Calculations on WGeSi (space group I4mm) with PBE yield a volume of 14.5 A^3/atom. With PBEsol, we obtain for TiSiC$_2$ (space group P6$_3$mc) an E$_f$ of -0.11 eV per atom. With PBE+D3(BJ), we obtain for La8O4SeS7 (space group P1) (remark: doubtful: it includes the strain energy of another functional's geometry) an E$_f$ of -2.85 eV per atom. With PBEsol, we obtain for a sheet of Janus PtSSe (space group P3m1) (5 layers) a computed band-gap energy of 0.00 eV. With PBEsol, we obtain for a film with its surfaces parallel to the (110) planes of Co (around 9 Å in thickness) an E$_{vac}$ − E$_F$ of 4.55 eV. With vdW-DF-cx, we obtain for As replacing Te ($\mathrm{As_{Te}}$) (next to 4 Cd) in Cd$_3$HgSe$_2$Te$_2$ (space group Pmm2) (25% As doping, -1% biaxial strain in the (001) plane ({001} in the parent tetragonal cell)) a computed gap between the highest occupied and lowest unoccupied levels of 0.000 eV. Calculations on a neutral In monovacancy ($\mathrm{V_{In}}$) in Au$_3$AgIn (space group P3m1) (vs. pure elements, 30 atoms/cell) with SevenNet-l3i5 (machine-learned potential) yield a defect formation enthalpy ΔH$_f$ of 1.43 eV. With PW91, we obtain for the (010) surface of BaSbBr (space group Fdd2) (10.2 Å thick film) a computed band-gap energy of 0.26 eV. With r2SCAN, we obtain for a neutral P-on-Al antisite (next to 2 As, 1 P and 1 Sb) in Al4PAs2Sb (space group Pmm2) (32-atom cell) an average displacement of first-nearest-neighbor atoms away from the defect site of 0.059 angstrom and a largest displacement magnitude among host-lattice atoms of 0.135 angstrom. In experiments on VMn2Al (Fm-3m), the saturation moment per atom is 0.455 μB (L2_1). Calculations on Heusler VMn2Al (space group Fm-3m) with PBE (remark: doubtful) yield a net magnetization of 0.50 Bohr magnetons per atom. With PBE, we obtain for a 2D form of HfZr$_2$Se$_6$ (space group R$\bar{3}$) (1L nanosheet) a hole conductivity effective mass (directional harmonic mean) of 0.178 m_0. With LAK, we obtain for a 2D form of YCl$_3$ (space group C2/m) (2 ML) (remark: doubtful) a hole conductivity effective mass (directional harmonic mean) of 4.812 m_0. With PBEsol, we obtain for the (11$\bar{2}$0) surface of In$_5$P$_3$Sb$_2$ (space group R3m) (6.5 Å thick film) a γ$_{surf}$ of 0.53 J/m2. Calculations on a 2D form of HfTeS$_2$ with PW91 yield a near-Fermi-level density of states (DOS, window half-width ≈ 0.4 eV) of 0.098 states/eV per atom. With r²SCAN+rVV10, we obtain for In replacing W ($\mathrm{In_{W}}$) in NbWS$_4$ (space group P$\bar{3}$m1) (In doping level: 16.7%) (remark: doubtful) a near-Fermi-level density of states (DOS, window half-width ≈ 0.4 eV) of 0.431 states/eV per atom. Calculations on the (100) surface of Li$_9$Al$_4$ (space group P$\bar{1}$) (13.0 Å thick film) with LDA yield an E$_{vac}$ − E$_F$ of 3.39 eV. With PBE+D3(BJ), we obtain for Cl replacing Se ($\mathrm{Cl_{Se}}$) (next to 3 Ta) in TaMoSe$_4$ (space group P$\bar{6}$m2) (1 in every 16 substituted) a near-Fermi-level density of states (DOS, window half-width ≈ 0.4 eV) of 0.266 states/eV per atom. Calculations on the (100) surface of Hf$_4$N$_3$ (space group I4/mmm) (11.2 Å thick film) with PBEsol yield a γ$_{surf}$ of 1.77 J/m2. With LDA, we obtain for the (10-10) surface of IrPt (space group R-3m) (4.0 Å film) a computed band-gap energy of 0.00 eV. With PBEsol+D3(BJ), we obtain for the (100) surface of B$_2$Te$_5$ (space group I4/m) (11.5 Å thick film) (remark: doubtful: it includes the strain energy of another functional's geometry) a γ$_{surf}$ of 0.56 J/m2. With LDA, we obtain for Mg$_2$CdHg$_2$S$_5$ (space group I$\bar{4}$m2) a Debye temperature from elastic constants of 215.7 K. Calculations on CsBiMo2O8 (space group P-3m1) with r2SCAN yield a computed band-gap energy of 3.88 eV. Calculations on C substituting for Ga in GaS (space group R-3m) (25% C) with r²SCAN+D3(BJ) yield an a-axis length of 3.574 angstrom, a lattice constant c of 21.87 angstrom, a mean dopant–neighbour distance over the 4 closest atoms of 2.195 angstrom and an atomic volume change ΔΩ/Ω$_0$ of -6.219 %. With PBEsol, we obtain for the (010) surface of IrPtGeSi (space group P2$_1$/m) (7.2 Å thick film) an avg. NN distance r$_{NN}$ of 2.374 angstrom, a film thickness (nucleus to nucleus) of 5.647 angstrom and a minimum distance between any two atoms of 2.322 angstrom. With LDA, we obtain for the (11$\bar{2}$0) surface of GaBNSb (space group R3m) (3.5 Å thick film) an ionization potential of 5.06 eV. With PET-MAD-S 1.6 (machine-learned potential), we obtain for Al replacing Si ($\mathrm{Al_{Si}}$) in TiPtSi (space group Pnma) (1 in every 8 substituted) an energy of substitution of 0.33 eV. As measured, LiF (Fm-3m) has a volume of 8.17 Å³/atom (diffraction). With r2SCAN, we obtain for B1 LiF a volume of 7.9 A^3/atom. Calculations on a 2D form of PtTe (space group R$\bar{3}$m) (1L nanosheet) with rev-vdW-DF2 yield an E$_f$ of -0.17 eV per atom. With rev-vdW-DF2, we obtain for a sheet of Sn2AsBr (space group Pmn21) (1 layer) an EA of 4.73 eV. With PBE, we obtain for the (010) surface of Ti2HfCN2 (space group Imm2) (4.3 Å film) (remark: doubtful) a near-Fermi-level density of states (DOS, window half-width ≈ 0.2 eV) of 0.476 states/eV per atom. With PET-OMat-S (machine-learned potential), we obtain for LiCo2S2O2 (space group Cm) a compression modulus of 80 GPa. Calculations on the (0001) surface of WMo3 (space group R-3m) (5.4 Å film) with EAM (force field) yield a γ$_{surf}$ of 2.91 J/m2.